Computed values

r2SCAN gives LaMg2CrN4 [Pmn21, No. 31] a hole mass (along a) of 3.0 m_e, a hole mass (along c) of 4.3 m_e and a hole mass (along b) of 6.3 m_e.
r2SCAN+rVV10 predicts that TlCu2ICl2 [P21/m, No. 11] has a hole mass (at 17° from a) of 3.0 m_e, a hole mass (along b) of 3.2 m_e and a hole mass (at 17° from the normal to the ab plane) of 6.6 m_e.
r2SCAN+rVV10 gives RbNpSn2Br8 [P2/m, No. 10] a hole mass (at 15° from [101]) of 2.7 m_e and a hole mass (at 16° from [10−1]) of 18 m_e.
r2SCAN predicts that iron diarsenide [Pnnm, No. 58] has a hole mass (along a) of 1.4 m_e, a hole mass (along b) of 2.4 m_e and a hole mass (along c) of 2.6 m_e.
r2SCAN gives Pr2PtO4 [Cmce, No. 64] a hole mass (along c) of 1.1 m_e and a hole mass (along b) of 1.1 m_e.
r2SCAN+rVV10 predicts that MgRu2O8 [P1, No. 1] has a hole mass (at 20° from c) of 8.7 m_e, a hole mass (at 16° from the normal to the bc plane) of 28 m_e and a hole mass (at 8° from b) of 41 m_e.
r2SCAN+rVV10 predicts that Ba4SiI4 [C2/m] has a hole mass (along b) of 0.72 m_e.
r2SCAN gives KCuHfS3 [Cmcm, No. 63] a hole mass (along a) of 0.32 m_e, a hole mass (along c) of 0.92 m_e and a hole mass (along b) of 24 m_e.
r2SCAN gives Mg2Al3TiS8 [R-3m] a hole mass (in the ab plane) of 18 m_e and a hole mass (along c) of 23 m_e.
r2SCAN gives RbAu2F7 [C2/c, No. 15] a hole mass (at 10° from c) of 3.5 m_e, a hole mass (along b) of 4.0 m_e and a hole mass (at 10° from the normal to the bc plane) of 13 m_e.
r2SCAN predicts that Li2CaNb2O7 [Imm2, No. 44] has a hole mass (along a) of 1.1 m_e, a hole mass (along c) of 4.7 m_e and a hole mass (along b) of 17 m_e.
r2SCAN+rVV10 gives Na3Sc3NpSe8 [R-3m, No. 166] a hole mass (in the ab plane) of 3.5 m_e and a hole mass (along c) of 33 m_e.
r2SCAN+rVV10 gives C12H9CdCl2N3 [P-1, No. 2] a hole mass (at 15° from a) of 2.5 m_e and a hole mass (at 6° from [111]) of 11 m_e.
r2SCAN gives Sr7W4O19 [C2/m, No. 12] a hole mass (at 8° from a) of 8.4 m_e, a hole mass (at 8° from the normal to the ab plane) of 13 m_e and a hole mass (along b) of 17 m_e.
r2SCAN+rVV10 gives Bi2Se3 [P21/m] a hole mass (at 2° from c) of 0.47 m_e, a hole mass (along b) of 1.0 m_e and a hole mass (at 2° from the normal to the bc plane) of 1.3 m_e. In the lab, Bi2Se3 (R-3m) shows a hole mass of 0.24 m_e (in the basal plane, magneto-transport).
r2SCAN+rVV10 gives Cs2PdBr3Cl [Amm2, No. 38] a hole mass (along a) of 4.3 m_e, a hole mass (along c) of 18 m_e and a hole mass (along b) of 20 m_e.
r2SCAN+rVV10 gives TlCuPdCl6 [C2, No. 5] a hole mass (at 5° from [10−1]) of 1.1 m_e, a hole mass (at 7° from [101]) of 4.2 m_e and a hole mass (along b) of 16 m_e.
r2SCAN gives Nd2NCl3 [Pbcn, No. 60] a hole mass (along c) of 2.4 m_e, a hole mass (along a) of 2.8 m_e and a hole mass (along b) of 3.6 m_e.
r2SCAN+rVV10 gives Ba2SnSe2S2 [P21/m, No. 11] a hole mass (along b) of 0.30 m_e, a hole mass (at 8° from the normal to the bc plane) of 2.1 m_e and a hole mass (at 8° from c) of 2.5 m_e.
r2SCAN+rVV10 predicts that UO2Cl [Cmcm] has a hole mass (along c) of 35 m_e.
r2SCAN predicts that LiIrF6 [R-3, No. 148] has a hole mass (in the ab plane) of 48 m_e and a hole mass (along c) of 14 m_e.
r2SCAN predicts that EuTiO3Br [C2/m, No. 12] has a hole mass (along b) of 2.4 m_e, a hole mass (at 17° from the normal to the ab plane) of 3.5 m_e and a hole mass (at 17° from a) of 9.0 m_e.
r2SCAN+rVV10 predicts that C2H2KN5O2 [P21/c, No. 14] has a hole mass (along b) of 14 m_e.
r2SCAN gives Li2Ca3NpO6 [C2/m, No. 12] a hole mass (at 3° from a) of 43 m_e.
r2SCAN+rVV10 predicts that FrBCl4 [Pmn21, No. 31] has a hole mass (along a) of 2.5 m_e, a hole mass (along c) of 7.9 m_e and a hole mass (along b) of 12 m_e.
r2SCAN+rVV10 gives C17H18ClNO [P-1, No. 2] a hole mass (along c) of 4.1 m_e.
r2SCAN+U+rVV10 predicts that FeBr2Cl [Imm2, No. 44] has a hole mass (along a) of 1.5 m_e, a hole mass (along b) of 2.3 m_e and a hole mass (along c) of 16 m_e.
r2SCAN+rVV10 gives K2SnSb2Se6 [P-3, No. 147] a hole mass (in the ab plane) of 0.79 m_e and a hole mass (along c) of 5.1 m_e.
r2SCAN+rVV10 gives C4H7O2N [P21, No. 4] a hole mass (at 8° from c) of 3.5 m_e, a hole mass (at 8° from the normal to the bc plane) of 8.4 m_e and a hole mass (along b) of 17 m_e.
r2SCAN+rVV10 predicts that TlH2SCl [Pmma, No. 51] has a hole mass (along a) of 0.37 m_e, a hole mass (along b) of 0.45 m_e and a hole mass (along c) of 2.1 m_e.
r2SCAN gives RbHSeO4 [P212121] a hole mass (along a) of 45 m_e.
r2SCAN+U predicts that Na3Ni2ScO6 [C2/m, No. 12] has a hole mass (at 7° from a) of 3.8 m_e, a hole mass (along b) of 9.7 m_e and a hole mass (at 7° from the normal to the ab plane) of 18 m_e.